formula & symmetry & system & functional & remark & result & measured \\
\hline
1T-nickel ditelluride & P$\bar{3}$m1 & - & optB86b-vdW & - & a 3.866 Å; unit cell dimension c 5.235 Å & a = 3.869, c = 5.308 Å (melonite, cadmium iodide type) \\
BaCuNd$_2$O$_5$ & P4/mbm & - & LDA & in its own antiferromagnetic order; 4f moments left out & total magnetic moment per atom 0.00 μ_B/atom & - \\
rock-salt yttrium nitride & Fm$\bar{3}$m & - & HSEsol & - & atomic volume 14.3 Å^3/atom & volume = 14.50 Å³/atom (diffraction) \\
spinel CdS$_4$Sc$_2$ & - & - & r2SCAN & - & formation energy from the elements -1.83 eV atom⁻¹ & - \\
CsCl-type CsBr & Pm-3m & - & B3LYP & without LO-TO splitting & highest optical phonon frequency at Γ 51 cm^-1 & highest zone-centre phonon = 76.39 cm⁻¹ (measured phonon dispersion) \\
AsK$_3$S$_{11}$Ta$_2$ & Cc & - & r2SCAN & - & a 14.444 Å; lattice parameter b 12.679 Å; unit cell dimension c 9.607 Å; β 99.81 deg & - \\
α-NbO2 & I41/a & - & B3LYP & - & a 13.829 Å; unit cell dimension c 6.003 Å & a = 13.71, c = 5.985 Å (tetragonal, distorted rutile superstructure, X-ray diffraction) \\
chromium(III) oxychloride (CrOCl) & Pmmn & - & revPBE+D3 & - & theoretical E$_g$ (direct) 1.34 eV & band gap = 3.2 eV \\
B33 PdZr & - & - & MS2 & - & formation energy from the elements -0.67 eV atom⁻¹ & PdZr (Cm): formation enthalpy = -122.6 kJ/mol (high-temperature mixing calorimetry at 1400 K) \\
magnesium oxide (MgO) & Fm$\bar{3}$m & - & r2SCAN & - & cohesive energy 5.26 eV atom⁻¹ & cohesive energy = 1000 kJ/mol (not a direct heat of vaporisation) \\
ferroelectric tin thiohypodiphosphate & - & - & vdW-DF2 & - & theoretical band gap 2.13 eV & - \\
uranium diarsenide (UAs$_2$) & P4/nmm & - & B3LYP & - & atomic volume 23.8 Å^3/atom & volume = 21.15 Å³/atom (diffraction) \\
molybdenum diiodide (MoI$_2$) & Cmce & - & revPBE+D3 & - & μ$_{spin}$(Mo) 0.00 Bohr magnetons & - \\
cubic zinc selenide & - & at the r2SCAN geometry & r2SCAN with independent particles and G0W0's gap & - & electronic dielectric constant 5.80 & electronic permittivity = 6.2 (zincblende, 300 K) \\
sulvanite copper niobium sulfide & P$\bar{4}$3m & at the r2SCAN geometry & r2SCANh & - & theoretical band gap 2.48 eV & - \\
manganese bromide (MnBr$_2$) & P$\bar{3}$m1 & - & PBEsol & - & atomic volume 26.9 Å^3/atom & - \\
potassium fluoride (KF) & Fm$\bar{3}$m & - & PBEsol & - & electronic dielectric constant 2.02 & electronic permittivity = 1.85 \\
Heusler MnRh$_2$Sn & - & - & rVV10 & - & atomic volume 15.8 Å^3/atom & volume = 15.20 Å³/atom (diffraction) \\
AlHLiO$_5$P & P$\bar{1}$ & - & PBE & - & electronic dielectric constant 2.76 & - \\
tetragonal barium peroxide & I4/mmm & - & PBE+D3 & of the electrons alone, at long wavelengths & n 1.89; birefringence Δn 0.0627 & refractive index = 1.775 (at 589 nm, middle principal value) \\
chalcopyrite silver indium selenide & - & - & PBE & - & atomic volume 28.9 Å^3/atom & volume = 27.00 Å³/atom (diffraction) \\
rock-salt strontium telluride & Fm$\bar{3}$m & - & PBE & - & formation energy from the elements -1.75 eV atom⁻¹ & - \\
rock-salt YbS & Fm-3m & - & PBEsol & - & a 5.460 Å & a = 5.694 Å \\
L12 PdAu3 & Pm-3m & - & BEEF-vdW, with its ensemble's spread & - & formation energy from the elements -0.08 eV atom⁻¹ & PdAu3 (alloy, Fm-3m): formation enthalpy = -32 kJ/mol, or -0.082 eV/atom (298 K, direct reaction calorimetry) \\